Benchmark for NpB2 (P6/mmm)

### Volume
| source | value | notes |
|---|---|---|
| expt. | 11.49 Å³/atom | diffraction |
| r2SCAN meta-GGA | 11.57 Å³/atom | calculated |
| rMS-RPBEl | 10.51 Å³/atom | calculated |
| HSE06 hybrid DFT | 12.03 Å³/atom | calculated |
| GGA-PBE | 10.91 Å³/atom | calculated |
| AM05 | 10.29 Å³/atom | calculated |
| PET-OMat-S (machine-learned potential) | 10.85 Å³/atom | calculated |
| GGA-PBEsol | 10.42 Å³/atom | calculated |

### Net moment
| source | value | notes |
|---|---|---|
| expt. | 0.1 μB | saturation moment per atom, AlB2 type, approximate, magnetization |
| DFT-LDA | 0 μB/atom | calculated |
| AM05 | 0 μB/atom | calculated |
| PBEsol+SOC | 0 μB/atom | calculated |
| GGA-PBE | 0 μB/atom | calculated |
| HSE06 hybrid DFT | 0 μB/atom | calculated |
| rMS-RPBEl | 0 μB/atom | calculated |
| GGA-PBEsol | 0 μB/atom | calculated |
| r2SCAN meta-GGA | 0.96 μB/atom | calculated |

### Lattice constant c
| source | value | notes |
|---|---|---|
| expt. | 3.975 Å | hexagonal |
| GGA-PBEsol | 3.957 Å | calculated |

### Density
| source | value | notes |
|---|---|---|
| expt. | 12.47 g/cm³ | hexagonal, theoretical density |
| GGA-PBEsol | 13.74 g/cm³ | calculated |
| GGA-PBE | 13.13 g/cm³ | calculated |
| r2SCAN meta-GGA | 12.37 g/cm³ | calculated |

### Lattice constant a
| source | value | notes |
|---|---|---|
| expt. | 3.165 Å | diffraction |
| GGA-PBEsol | 3.02 Å | calculated |